{"compound": "CsCl-type ScAg", "measured": "volume 19.86 Å³/atom (diffraction)", "method": "r2SCAN meta-GGA", "volume per atom [Å³ per atom]": 19.9}